Computed values

trirutile NiO6Ta2, In incorporated on the Ta sublattice, on 1 of 8 sublattice sites | r²SCAN+rVV10 | cell spin magnetic moment: 6 Bohr magnetons | maximum local spin moment: 1.663 Bohr magnetons
cubic AuNi3O [Pm-3m] | PBEsol | D(E) averaged from about 0.4 eV below to about 0.4 eV above E_F: 1.373 states/eV per atom
LiNbO3-type O3SnZn [R3c], Te incorporated on the Sn sublattice, on 1 of 8 sublattice sites | PBEsol | substitution energy E_sub: 2.69 eV
Ti3Al [P63/mmc] | r²SCAN+D3(BJ)-ATM | V/N: 16.3 Å3/atom; vs experiment: volume = 16.72 Å³/atom (300 K, diffraction)
monoclinic As4Ca3Zn2(010) surface [C2/m], 8.2 Å thick | r²SCAN | surface energy: 0.89 J/m^2
RuIr4 [R-3m], (10-11) surface, 9.3 Å film | PET-OMAD-S (machine-learned potential) | surface energy: 3.14 J/m^2
tetragonal Al5Co4Pd(110) surface [P4/mmm], 4.0 Å thick | BEEF-vdW | electron work function: 4.93 eV
rhombohedral Al4CdP4Se [R3m], neutral missing P atom (site 2 of 4), 40 atoms per supercell | SOGGA (remark: doubtful: the moment doesn't fit the electron count, so bands are partly filled on this k-mesh) | cell spin magnetic moment: 0.554 Bohr magnetons | maximum local spin moment: 0.030 Bohr magnetons
Mg2AgGaTe4 [I-42m], Sn substituting for Ga, 1 in 4 | LDA (remark: doubtful: it includes the strain energy of another functional's geometry) | substitution energy E_sub: 0.99 eV
GaAl3Sb4 [Pmm2], neutral Al vacancy (site 1 of 2), 32-atom cell | r²SCAN (remark: doubtful: the moment doesn't fit the electron count, so bands are partly filled on this k-mesh) | cell spin magnetic moment: 1.889 Bohr magnetons | maximum local spin moment: 0.201 Bohr magnetons
rhombohedral ordered Lu2Zr1.5Ti0.5O7 [R-3m] | optB88-vdW | calculated electronic band gap: 2.46 eV
tetragonal Hf3NiRh4 [P4/mmm] | PBEsol | D(E) averaged from about 0.4 eV below to about 0.4 eV above E_F: 0.656 states/eV per atom
orthorhombic Au4Li3 [Immm] | v2-sregTM | D(E) averaged from about 0.4 eV below to about 0.4 eV above E_F: 0.250 states/eV per atom
Ti3Pt [Pm-3n], Ir substituting for Pt, 1 in 8 | r²SCAN+D3(BJ)+SOC | substitution energy E_sub: 0.31 eV
tetragonal Co2Y3Zn(110) surface [P4/mmm], 4.7 Å thick | mBEEF (remark: doubtful) | electron work function: 2.91 eV
tetragonal HfMg2Sc3 [P4/mmm] | r²SCAN | D(E) averaged from about 0.4 eV below to about 0.4 eV above E_F: 0.981 states/eV per atom